DFT results

Calculations on MgZnO2 (P4/mmm) with DFT (LDA) yield a calculated energy gap of 1.59 eV. Experiment gives MgZnO2 (alloy, P63mc) a band gap of 4.5 eV (film).
With DFT (PBEsol), we obtain for Ta2NbTiN4 (P3m1) (under biaxial strain of -0.5% in the (0001) plane) a calculated energy gap of 0.00 eV.
With DFT (r2SCAN), we obtain for a freestanding sheet of WVSSe3 a calculated energy gap of 0.00 eV.
With DFT (r2SCAN), we obtain for HfTaVN3 (P3m1) (at the lattice parameters of HfTaNbN3) a calculated energy gap of 0.00 eV.
Calculations on Ge5SSeTe3 (Cm) (uniaxial [010] strain of +3%) with DFT (LDA) yield a calculated energy gap of 0.36 eV.
With DFT (r2SCAN), we obtain for Sr4RhTaO8 (C2/m) (under +4.5% shear between [100] and [010]) a calculated energy gap of 0.65 eV.
With HSE06@PBE, we obtain for Mg2HfSnO6 (I4/m) a calculated energy gap of 3.72 eV.
With DFT (PBE), we obtain for TiY2Ge2 (P4/mbm) a calculated energy gap of 0.00 eV.
With DFT (r2SCAN), we obtain for HfWN (P31m) (under biaxial strain of +2.4% in the (11-20) plane) a calculated energy gap of 0.00 eV.
With HSE06@PBE, we obtain for MgCdZnO3 (P3m1) a calculated energy gap of 1.96 eV.
Calculations on ordered Sn0.5Ge0.5O2 (C2/m) (at the lattice parameters of SnSiO4) with HSE06@PBE yield a calculated energy gap of 4.11 eV.
With AM05, we obtain for PbSi5Ge6 (P3m1) (uniaxial [0001] strain of +1.5%) a calculated energy gap of 0.00 eV.